With DFT (PBEsol), we obtain for a (010)-oriented orthorhombic RuCrP₂ surface (space group #26) (12.2 Å slab) a surface energy of 2.64 J/m2.
With DFT (PBEsol), we obtain for a neutral Zn-site vacancy (VZn) in monoclinic Ca₃Pt₇Zn₂ (space group #12) (36-atom supercell) a density of states within about 0.4 eV of the Fermi level of 0.526 states/eV per atom.
With rigid-ion Morse (force field), we obtain for orthorhombic ordered Ge₀.₅Si₀.₅O₂ (space group #47) a volume of 8.9 Å³/atom.
Calculations on a neutral Te-on-Se antisite (site 3 of 8) in Hf4ZrSe8Te2 (space group P3m1) (45-atom cell, from the pure elements) with PET-MAD-S 1.6 (machine-learned potential) (remark: doubtful: it includes the strain energy of another functional's geometry) yield a defect formation energy of 0.84 eV.
Calculations on a neutral Si-site vacancy (VSi) (site 3 of 3) in tetragonal Ca₂Ni₃ZnSi₄ (space group #115) (supercell size: 30 atoms, reference: pure elements) with hybrid DFT (HSE06) (remark: doubtful: it includes the strain energy of another functional's geometry) yield a defect formation energy of 1.52 eV.
With PET-OMat-S (machine-learned potential), we obtain for In substituting for Cd in DyNi4Cd (space group F-43m) (1 in 4) (remark: not the ground state) a substitution energy of -0.28 eV.
With hybrid DFT (HSE06), we obtain for BaAl2Se2Te2 (space group Cccm) a lattice constant a of 6.506 Å, a lattice constant b of 11.82 Å and a lattice constant c of 11.96 Å.
Calculations on Zr substituting for Nb (site 2 of 4) in TiTaNb6 (space group Amm2) (1 in 24) with r²SCAN+rVV10 yield a substitution energy of 0.42 eV.
Calculations on a (112̄0)-oriented trigonal CoNiCu₄ surface (space group #156) (6.2 Å slab) with DFT (PBEsol) yield a mean distance to the nearest neighbour of 2.404 Å, a distance between the film's outermost nuclei of 4.917 Å and a shortest distance between two atoms of 2.283 Å.
Calculations on a nanosheet of monoclinic VPtSe₃Te (space group #6) (2 layers thick) with optB86b-vdW yield a density of states within about 0.2 eV of the Fermi level of 0.394 states/eV per atom, a spin polarisation near the Fermi level of 71.81 % and a largest spin moment on one atom of 1.102 μB.
Calculations on PdCuBr6 (space group C2/m) with HSE06+D3(BJ) (remark: doubtful: it includes the strain energy of another functional's geometry) yield an energy of formation of -0.46 eV/atom.
Calculations on a nanosheet of trigonal Sn₃S₅Se (space group #157) (1L) with SevenNet-l3i5+D3(BJ) (machine-learned potential) yield a cleavage energy of 0.34 J/m2.
With DFT (PBEsol), we obtain for monoclinic NiPtLi₁₂ (space group #10) a density of 2.564 g/cm³, a mean distance to the nearest neighbour of 2.519 Å, a lattice constant a of 6.981 Å, a lattice constant b of 4.416 Å, a lattice constant c of 7.618 Å and a β of the conventional cell of 111.6 °.
Calculations on a (112̄0)-oriented rhombohedral strontium tin oxide surface (space group #167) (5.8 Å slab) with HISS yield a calculated band gap of 4.22 eV. In the lab, bulk SrSnO3 (Pnma) shows a band gap of 3.9 eV (powder, 295 K, UV-Vis-NIR reflectance).
Calculations on a (001)-oriented iron orthovanadate-IV surface (9.5 Å slab) with DFT (PBEsol) (remark: not the ground state) yield an electron affinity of 6.00 eV.
With DFT (r2SCAN), we obtain for a Pb-for-Pd substitution (PbPd) in pyrite-type palladium diselenide (sublattice concentration 1/8) a substitution energy of 0.49 eV.
Calculations on a (100)-oriented tetragonal CaScSe₂ surface (space group #129) (9.9 Å slab) with r²SCAN+rVV10 yield a work function of 2.77 eV.
Calculations on monoclinic ordered In₀.₂₅Al₀.₆₂₅Ga₀.₁₂₅P₀.₇₅Sb₀.₂₅ (space group #6) with M05 yield a calculated band gap of 1.86 eV.
With DFT (r2SCAN), we obtain for a neutral H interstitial in Ba3Au (space group Cmcm) (24-atom cell) a density of states within about 0.4 eV of the Fermi level of 1.085 states/eV per atom.
Calculations on a (100)-oriented tetragonal Hf₂Au₃ surface (space group #129) (5.3 Å slab) with TM yield a density of states within about 0.2 eV of the Fermi level of 0.784 states/eV per atom.
With DFT (r2SCAN), we obtain for hexagonal Sc₃Zn₄Si₂ (space group #189) a bulk modulus of 102 GPa.
Calculations on a Bi-for-Ni substitution (BiNi) (site 1 of 2) in rhombohedral BaNi₄O₈ (space group #166) (Bi doping level: 6.25%) with PBEsol+DMFT yield a largest lasting moment of a d shell in the paramagnet of 0.948 μB and a largest instantaneous moment of a d shell of 1.353 μB.
Calculations on a neutral Nb vacancy (6-fold site) in Nb4InC2O (space group P-6m2) (32-atom cell, from the pure elements) with TM (remark: doubtful: it includes the strain energy of another functional's geometry) yield a defect formation energy of 1.32 eV.
With hybrid DFT (HSE06), we obtain for a (112̄0)-oriented trigonal ordered AlAs₀.₂₅Sb₀.₇₅ surface (space group #156) (10.6 Å slab) an ionization energy of 5.39 eV.